## SrGeOSe2 in P2_12_12_1
r²SCAN results
dE_g/dP: -2.5 meV/GPa
calculated band gap volume deformation potential: 0.06 eV
calculated logarithmic volume derivative of the minimum direct bandgap: 0.06 eV
B: 24.4 GPa

## KMn(CN)3 in P21/c
r²SCAN results
dE_g/dP: -118 meV/GPa
calculated band gap volume deformation potential: 3.09 eV
calculated logarithmic volume derivative of the minimum direct bandgap: 2.28 eV
d ln M/d ln V: 0.21
B: 26.2 GPa

## Ca2CrN3 in C2/c
r²SCAN results
dE_g/dP: -10.0 meV/GPa
calculated band gap volume deformation potential: 0.97 eV
calculated logarithmic volume derivative of the minimum direct bandgap: 1.08 eV
d ln M/d ln V: 0.63
B: 96.8 GPa

## CsTl2F7 in Cmmm
r²SCAN results
dE_g/dP: 67.9 meV/GPa
calculated band gap volume deformation potential: -4.25 eV
calculated logarithmic volume derivative of the minimum direct bandgap: -5.06 eV
B: 62.6 GPa

## C14H11NO in P2_1
r2SCAN+rVV10 results
dE_g/dP: -147 meV/GPa
calculated band gap volume deformation potential: 1.55 eV
calculated logarithmic volume derivative of the minimum direct bandgap: 1.10 eV
B: 10.5 GPa

## Ga2SnSe4 in Cccm
r2SCAN+rVV10 results
dE_g/dP: -100 meV/GPa
calculated band gap volume deformation potential: 3.94 eV
calculated logarithmic volume derivative of the minimum direct bandgap: 3.54 eV
B: 39.2 GPa

## MnFe(PO4)2 in Pmn2_1
r2SCAN+U results
dE_g/dP: -38.0 meV/GPa
calculated band gap volume deformation potential: 2.03 eV
calculated logarithmic volume derivative of the minimum direct bandgap: 2.26 eV
d ln M/d ln V: 0.10
B: 53.5 GPa

## ordered In0.125Ga0.875N in Cm
r²SCAN results
dE_g/dP: 31.9 meV/GPa
calculated band gap volume deformation potential: -5.96 eV
B: 187 GPa

## C17H14CuN3S in P-1
r2SCAN+rVV10 results
dE_g/dP: -49.4 meV/GPa
calculated band gap volume deformation potential: 0.64 eV
calculated logarithmic volume derivative of the minimum direct bandgap: 0.64 eV
B: 13.0 GPa

## KSr3RhO6 in R-3c
r²SCAN results
dE_g/dP: -17.5 meV/GPa
calculated band gap volume deformation potential: 1.48 eV
calculated logarithmic volume derivative of the minimum direct bandgap: 1.63 eV
d ln M/d ln V: 0.29
B: 84.7 GPa

## barium molybdate (BaMoO4) in C2/m
r²SCAN results
dE_g/dP: 16.7 meV/GPa
calculated band gap volume deformation potential: -0.63 eV
calculated logarithmic volume derivative of the minimum direct bandgap: -0.79 eV
B: 37.5 GPa
experiment: BaMoO4 (scheelite, I41/a): bulk modulus = 56 GPa (high-pressure synchrotron powder X-ray diffraction)

## BaSb2Xe5F22 in Fmmm
r²SCAN results
dE_g/dP: -80.1 meV/GPa
calculated band gap volume deformation potential: 1.39 eV
B: 17.4 GPa